With PBEsol, we obtain for CdZnSSe [P3m1] an elastic constant C33 of 111.2 GPa, an elastic constant C44 of 18.09 GPa, a Poisson's ratio (Hill average) of 0.345, a longitudinal speed of sound in a polycrystal of 4.250 km/s, a transverse speed of sound in a polycrystal of 2.066 km/s and an elastic Debye temperature of 241.0 K.

Calculations on tin silicide (SnSi$_2$) [P3m1] with LDA yield an elastic constant C33 of 156.3 GPa and an elastic constant C44 of 43.29 GPa.

With PBE, we obtain for Sc2GaN3 [P-3m1] an elastic constant C33 of 409.7 GPa, an elastic constant C44 of 86.00 GPa, a Poisson's ratio (Hill average) of 0.280, a longitudinal speed of sound in a polycrystal of 8.149 km/s, a transverse speed of sound in a polycrystal of 4.507 km/s and an elastic Debye temperature of 674.5 K.

With PBEsol, we obtain for Zr$_3$CN [R$\bar{3}$] an elastic constant C33 of 348.6 GPa, an elastic constant C44 of 105.7 GPa, a Poisson's ratio (Hill average) of 0.286, a longitudinal speed of sound in a polycrystal of 6.943 km/s, a transverse speed of sound in a polycrystal of 3.798 km/s and an elastic Debye temperature of 516.2 K.

With PBE+D3(BJ), we obtain for Re$_2$SSe$_2$Te [P3m1] an elastic constant C33 of 74.57 GPa, an elastic constant C44 of 18.69 GPa and a Poisson's ratio (Hill average) of 0.274.

Calculations on chalcopyrite cadmium tin phosphide with LDA yield an elastic constant C33 of 95.50 GPa, an elastic constant C44 of 44.86 GPa, a Poisson's ratio (Hill average) of 0.289, a longitudinal speed of sound in a polycrystal of 4.750 km/s, a transverse speed of sound in a polycrystal of 2.586 km/s and an elastic Debye temperature of 296.1 K. In the lab, it shows a Debye temperature of 264 K (chalcopyrite).

Calculations on ordered MgS$_{0.5}$Se$_{0.5}$ [P$\bar{4}$m2] with AM05 yield an elastic constant C33 of 65.93 GPa, an elastic constant C44 of 27.09 GPa, a Poisson's ratio (Hill average) of 0.338, a longitudinal speed of sound in a polycrystal of 5.392 km/s, a transverse speed of sound in a polycrystal of 2.664 km/s and an elastic Debye temperature of 304.7 K.

With rev-vdW-DF2, we obtain for 3R-tungsten diselenide an elastic constant C33 of 44.54 GPa, an elastic constant C44 of 15.61 GPa and a Poisson's ratio (Hill average) of 0.212.

With PBEsol, we obtain for Cu3In2GaO6 [P-3m1] an elastic constant C33 of 385.1 GPa, an elastic constant C44 of 20.82 GPa, a Poisson's ratio (Hill average) of 0.370, a longitudinal speed of sound in a polycrystal of 5.538 km/s, a transverse speed of sound in a polycrystal of 2.517 km/s and an elastic Debye temperature of 361.3 K.

With PBE+D3(BJ), we obtain for ReSSe [P63mc] an elastic constant C33 of 65.94 GPa and an elastic constant C44 of 19.96 GPa.

With PBEsol, we obtain for C40 niobium disilicide [P6$_2$22] an elastic constant C33 of 470.2 GPa, an elastic constant C44 of 138.2 GPa, a Poisson's ratio (Hill average) of 0.187, a longitudinal speed of sound in a polycrystal of 8.201 km/s, a transverse speed of sound in a polycrystal of 5.086 km/s and an elastic Debye temperature of 686.7 K. Experiment gives it a C33 of 468 GPa (single crystal, resonant ultrasound spectroscopy), a C44 of 145.3 GPa (single crystal, resonant ultrasound spectroscopy), a Poisson's ratio of 0.18 (295 K, resonant ultrasound) and a Debye temperature of 608 K (calorimetric, low-temperature specific heat).

With PBEsol, we obtain for ScCu2InO4 [P-3m1] an elastic constant C33 of 367.1 GPa, an elastic constant C44 of 18.78 GPa, a Poisson's ratio (Hill average) of 0.366, a longitudinal speed of sound in a polycrystal of 5.956 km/s, a transverse speed of sound in a polycrystal of 2.742 km/s and an elastic Debye temperature of 390.4 K.

With r²SCAN, we obtain for InGa$_2$PAs$_2$ [P3m1] an elastic constant C33 of 147.3 GPa, an elastic constant C44 of 36.49 GPa, a Poisson's ratio (Hill average) of 0.253, a Vickers hardness (empirical estimate) of 6.178 GPa, a longitudinal speed of sound in a polycrystal of 4.942 km/s and a transverse speed of sound in a polycrystal of 2.841 km/s.

Calculations on GeSi$_5$ [P3m1] with PBE yield an elastic constant C33 of 181.1 GPa and an elastic constant C44 of 54.94 GPa.

Calculations on ordered Sc$_{0.5}$In$_{0.5}$N [P4/mmm] with PBEsol yield an elastic constant C33 of 308.2 GPa, an elastic constant C44 of 127.9 GPa, a Poisson's ratio (Hill average) of 0.243, a longitudinal speed of sound in a polycrystal of 7.373 km/s, a transverse speed of sound in a polycrystal of 4.296 km/s and an elastic Debye temperature of 618.7 K.

Calculations on NbSiC$_2$ [P3m1] with PBEsol yield an elastic constant C33 of 385.4 GPa, an elastic constant C44 of 33.68 GPa, a Poisson's ratio (Hill average) of 0.344, a longitudinal speed of sound in a polycrystal of 7.765 km/s, a transverse speed of sound in a polycrystal of 3.789 km/s and an elastic Debye temperature of 552.1 K.

Calculations on GeHfN$_2$ [R$\bar{3}$m] with r2SCAN+rVV10 yield an elastic constant C33 of 365.6 GPa, an elastic constant C44 of 78.98 GPa, a Poisson's ratio (Hill average) of 0.249, a longitudinal speed of sound in a polycrystal of 5.909 km/s, a transverse speed of sound in a polycrystal of 3.418 km/s and an elastic Debye temperature of 485.3 K.

Calculations on intermetallic CaBi$_2$Pb [P4/mmm] with PBEsol yield an elastic constant C33 of 59.53 GPa, an elastic constant C44 of 19.35 GPa, a Poisson's ratio (Hill average) of 0.392, a longitudinal speed of sound in a polycrystal of 2.577 km/s, a transverse speed of sound in a polycrystal of 1.085 km/s and an elastic Debye temperature of 118.3 K.

Calculations on Y4Se3 [R-3m] with PBEsol yield an elastic constant C33 of 112.5 GPa, an elastic constant C44 of 47.01 GPa, a Poisson's ratio (Hill average) of 0.285, a longitudinal speed of sound in a polycrystal of 4.633 km/s, a transverse speed of sound in a polycrystal of 2.539 km/s and an elastic Debye temperature of 288.7 K.

With PBE, we obtain for yttrium scandium gallium nitride (YScGaN$_3$) [P3m1] an elastic constant C33 of 357.8 GPa, an elastic constant C44 of 68.07 GPa and a hole mass (harmonic mean over directions) of 0.636 m_e.

Calculations on ordered Sn$_{0.1}$Si$_{0.9}$ [I$\bar{4}$m2] with PBEsol yield an elastic constant C33 of 141.6 GPa and an elastic constant C44 of 65.20 GPa.

Calculations on lanthanum antimonide (La$_2$Sb) [I4/mmm] with r²SCAN yield an elastic constant C33 of 111.4 GPa, an elastic constant C44 of 28.47 GPa, a Poisson's ratio (Hill average) of 0.252, a longitudinal speed of sound in a polycrystal of 3.811 km/s, a transverse speed of sound in a polycrystal of 2.194 km/s and an elastic Debye temperature of 226.1 K.

Calculations on tetragonal zirconium dioxide with r²SCAN yield an elastic constant C33 of 311.8 GPa, an elastic constant C44 of 31.23 GPa, a Poisson's ratio (Hill average) of 0.328, a longitudinal speed of sound in a polycrystal of 6.975 km/s, a transverse speed of sound in a polycrystal of 3.526 km/s and an elastic Debye temperature of 524.4 K. Experiment gives it a Poisson's ratio of 0.31 (tetragonal, TZP ceramic). Experiment gives ZrO2 (phase not stated) a longitudinal speed of sound of 7020 m/s (ceramic, sample density 5.70 g/cm3) and a transverse speed of sound of 3660 m/s (ceramic, sample density 5.70 g/cm3).

Calculations on GaAl$_2$B$_3$P$_6$ [P3m1] with PBEsol yield an elastic constant C33 of 307.2 GPa, an elastic constant C44 of 52.61 GPa, a Poisson's ratio (Hill average) of 0.231, a Vickers hardness (empirical estimate) of 10.87 GPa, a longitudinal speed of sound in a polycrystal of 8.264 km/s and a transverse speed of sound in a polycrystal of 4.886 km/s.

With r2SCAN+D3(BJ), we obtain for CdI2-type magnesium bromide [P$\bar{3}$m1] an elastic constant C33 of 24.18 GPa, an elastic constant C44 of 6.47 GPa and a Poisson's ratio (Hill average) of 0.247.

Calculations on wurtzite cadmium telluride [P6$_3$mc] with PBEsol yield an elastic constant C33 of 69.98 GPa, an elastic constant C44 of 11.44 GPa, a Poisson's ratio (Hill average) of 0.351, a longitudinal speed of sound in a polycrystal of 3.196 km/s, a transverse speed of sound in a polycrystal of 1.532 km/s and an elastic Debye temperature of 157.8 K. In the lab, CdTe (F-43m) shows a Poisson's ratio of 0.4 and a Debye temperature of 161 K (calorimetric, low-temperature heat capacity). In the lab, CdTe (zincblende, F-43m) shows a longitudinal speed of sound of 3.4 km/s (300 K) and a transverse speed of sound of 1.7 km/s (300 K).

Calculations on Th2Al [I4/mcm] with PBEsol yield an elastic constant C33 of 88.74 GPa, an elastic constant C44 of 42.26 GPa, a Poisson's ratio (Hill average) of 0.318, a longitudinal speed of sound in a polycrystal of 3.371 km/s, a transverse speed of sound in a polycrystal of 1.743 km/s and an elastic Debye temperature of 193.5 K.

With PBEsol, we obtain for V2HfCN2 [I4/mmm] an elastic constant C33 of 753.8 GPa, an elastic constant C44 of 89.20 GPa, a Poisson's ratio (Hill average) of 0.284, a longitudinal speed of sound in a polycrystal of 7.352 km/s, a transverse speed of sound in a polycrystal of 4.040 km/s and an elastic Debye temperature of 626.8 K.

Calculations on Ga$_3$P$_2$As [P3m1] with PBEsol yield an elastic constant C33 of 164.5 GPa, an elastic constant C44 of 44.00 GPa, a Poisson's ratio (Hill average) of 0.242, a Vickers hardness (empirical estimate) of 7.507 GPa, a longitudinal speed of sound in a polycrystal of 5.645 km/s and a transverse speed of sound in a polycrystal of 3.295 km/s.

Calculations on ZnI2 [P42/nmc] with r2SCAN+D3(BJ) yield an elastic constant C33 of 17.08 GPa, an elastic constant C44 of 8.07 GPa and a Poisson's ratio (Hill average) of 0.267.

With PBE, we obtain for ordered Si$_{0.5}$Ge$_{0.5}$ [P6$_3$mc] (started as P63mc) an elastic constant C33 of 178.3 GPa and an elastic constant C44 of 43.94 GPa.

With PBE+D3(BJ), we obtain for PtSe$_2$ (platinum diselenide) [P$\bar{3}$m1] (on the lattice of PtS2) an elastic constant C33 of 153.7 GPa and an elastic constant C44 of 98.98 GPa. Measurements on PtSe2 (layered, P-3m1) find a C33 of 31.8 GPa (film, low-frequency Raman and coherent phonon spectroscopy).